Task: estimate the HSE06 result for chalcopyrite CuAlTe2.
Answer: volume per atom 27.7 Å³ per atom

Task: estimate the r2SCAN result for a 2D form of LaOAt.
Answer: lattice parameter a 4.190 angstrom and separation of the outermost nuclei along the surface normal 6.390 angstrom

Q: What does HSE06 give for Ti2VPd in Ama2?
A: The calculated energy band gap is 0.00 eV.

Task: estimate the r2SCAN result for the (100) face of HfTa2N in P4/nmm (9.8 Å film).
Answer: work function Φ 3.64 eV

Q: What does HSE06 give for a 2D form of AgCoCl3?
A: The calculated largest energy gap near the Fermi level is 2.974 eV, the calculated HOMO-LUMO gap is 2.974 eV and the largest atomic spin magnetic moment is 2.549 Bohr magnetons.

Q: What does HSE06 give for a neutral Cu vacancy (next to 8 Cu and 6 Zn) in Cu4Zn3 in I4/mmm (35-atom cell, Zn-rich) (remark: doubtful: it includes the strain energy of another functional's geometry)?
A: The formation energy is 0.28 eV.

Task: estimate the PBEsol result for a (100) film of HfPtPd2 (about 10 Å thick ({110} on the underlying tetragonal axes), with Ag for the outermost Pd).
Answer: average nearest-neighbour interatomic distance 2.724 angstrom, separation of the outermost nuclei along the surface normal 8.166 angstrom and substituent–host nearest-neighbor distance in the film 2.794 angstrom

Task: estimate the PBEsol result for Pd2Au3In8 in Cmmm.
Answer: electronic density of states near the Fermi level (within about 0.4 eV) 0.354 states/eV per atom

Task: estimate the r2SCAN+D3(BJ)-ATM result for a Te atom occupying a Se lattice site (Te_Se) (3-fold site) in Mo4GaSe8 in I-4m2 (1 in 16) (remark: doubtful: the cells may differ in a second way, such as a distortion that only some of them made, so their differences needn't come from the stated change).
Answer: electronic density of states near the Fermi level (within about 0.4 eV) 0.275 states/eV per atom, near-EF spin polarization -22.43 %, total magnetization of the cell 1.99 Bohr magnetons and largest atomic spin magnetic moment 0.224 Bohr magnetons

Task: estimate the r2SCAN result for the (110) face of HfTi3Cu2 in P4mm (4.2 Å film).
Answer: work function Φ 4.04 eV

Q: What does HSE06 give for NaLi2CrO4 in I-42m (remark: doubtful: it includes the strain energy of another functional's geometry)?
A: The formation energy is -1.94 eV atom⁻¹.

Q: What does r2SCAN give for a neutral Ga-on-Nb antisite defect (Ga_Nb) in Nb2Zn3Ga in R-3m (24-atom cell)?
A: The average outward displacement of the defect's nearest neighbors is 0.033 angstrom and the maximum change in position of a host atom is 0.075 angstrom.

Q: What does PBEsol give for a neutral Fe-on-Co antisite defect (Fe_Co) (site 2 of 2) in Fe4Co3Ni in R-3m (32-atom cell)?
A: The electronic density of states near the Fermi level (within about 0.4 eV) is 0.963 states/eV per atom, the near-EF spin polarization is -64.22 %, the total magnetization of the cell is 67.42 Bohr magnetons and the largest atomic spin magnetic moment is 2.746 Bohr magnetons.

Task: estimate the rev-vdW-DF2 result for a neutral Zr vacancy (V_Zr) (site 1 of 2) in HfZr3N4 in P-6m2 (32-atom cell).
Answer: electronic density of states near the Fermi level (within about 0.4 eV) 0.273 states/eV per atom

Q: What does vdW-DF-C09 give for a Sn atom occupying a Ga lattice site (Sn_Ga) (site 4 of 7) in Ga7P3As4 in Imm2 (1 in 14)?
A: The calculated largest energy gap near the Fermi level is 0.598 eV and the calculated HOMO-LUMO gap is 0.000 eV.

Task: estimate the HSEsol result for LaTlI in P-3m1.
Answer: effective mass of electrons 0.63 m_0

Task: estimate the optB88-vdW result for the (11-20) face of Sr2AuN in R3m (3.8 Å film) (remark: doubtful: it includes the strain energy of another functional's geometry).
Answer: specific surface energy 0.78 J/m^2

Task: estimate the HSE06 result for a Te atom occupying an As lattice site (Te_As) in CsMg4P2As in P4/mmm (1 in 4).
Answer: calculated largest energy gap near the Fermi level 1.619 eV and calculated HOMO-LUMO gap 0.000 eV

Task: estimate the HSE06 result for the (010) face of Fe2Pd7 in Fmmm (11.3 Å film).
Answer: electronic density of states near the Fermi level (within about 0.2 eV) 0.336 states/eV per atom, near-EF spin polarization -36.07 % and largest atomic spin magnetic moment 3.828 Bohr magnetons

Task: estimate the HSE06 result for the (010) face of WSi2C3 in Imm2 (4.8 Å film).
Answer: work function Φ 5.50 eV

Q: What does r2SCAN+SOC give for a neutral Rh vacancy (V_Rh) (site 3 of 3) in La2Rh4AuAs3 in P-4m2 (30-atom cell, from the pure elements) (remark: doubtful: it includes the strain energy of another functional's geometry)?
A: The formation energy is -0.40 eV.

Task: estimate the SOGGA result for Sc4GeC2Bi in P-6m2.
Answer: electronic density of states near the Fermi level (within about 0.4 eV) 0.303 states/eV per atom

Task: estimate the PBEsol result for MgCd4O5 in I-4.
Answer: formation energy -1.35 eV atom⁻¹

Task: estimate the PBEsol result for MgMo4Ir5 in P4/mmm.
Answer: elastic modulus C33 387.7 GPa, elastic modulus C44 190.9 GPa, Poisson's ratio (Voigt–Reuss–Hill average) 0.258, longitudinal sound velocity vl (polycrystalline) 5.582 km s⁻¹, transverse wave speed cT in a polycrystalline solid 3.187 km s⁻¹ and θD^el 431.3 K

Task: estimate the PBEsol result for an As atom occupying a P lattice site (As_P) (site 2 of 3) in SrP2 in P2_1/c (1 in 24).
Answer: calculated largest energy gap near the Fermi level 0.545 eV and calculated HOMO-LUMO gap 0.545 eV
Measurements on undoped SrP2 (P21/c) find a band gap of 1.3 eV (UV-vis spectroscopy).

Task: estimate the r2SCAN result for the (10-10) face of HfSnS2 in R-3m (10.0 Å film) (remark: doubtful).
Answer: electronic density of states near the Fermi level (within about 0.2 eV) 0.314 states/eV per atom

Q: What does HSE06 give for a neutral S vacancy (V_S) in HgZn2SSe2 in Cm (36-atom cell)?
A: The average outward displacement of the defect's nearest neighbors is -0.087 angstrom and the maximum change in position of a host atom is 1.602 angstrom.

Task: estimate the r2SCAN result for the (100) face of MnCoSn4 in I422 (12.9 Å film).
Answer: net spin moment 0.74 Bohr magnetons per atom

Task: estimate the LDA result for FeRh5Pt4 in P4/mmm (remark: not the ground state).
Answer: electronic density of states near the Fermi level (within about 0.4 eV) 1.573 states/eV per atom, largest atomic spin magnetic moment 0.000 Bohr magnetons and near-EF spin polarization 4.47 %

Task: estimate the MACE-MPA-0+D3(BJ) (machine-learned potential) result for BiSbSeTe2 in R-3m.
Answer: elastic modulus C44 24.98 GPa and Poisson's ratio (Voigt–Reuss–Hill average) 0.281

Q: What does r2SCAN give for the (101) face of YV2Al4 in I4/mmm (12.3 Å film)?
A: The average nearest-neighbour interatomic distance is 2.608 angstrom, the slab thickness d between the centres of the outermost atoms is 10.68 angstrom and the minimum distance between any two atoms is 2.303 angstrom.

Q: What does HISS give for the (11-20) face of PtAg2Cu4 in R3m (5.4 Å film)?
A: The calculated energy band gap is 0.00 eV.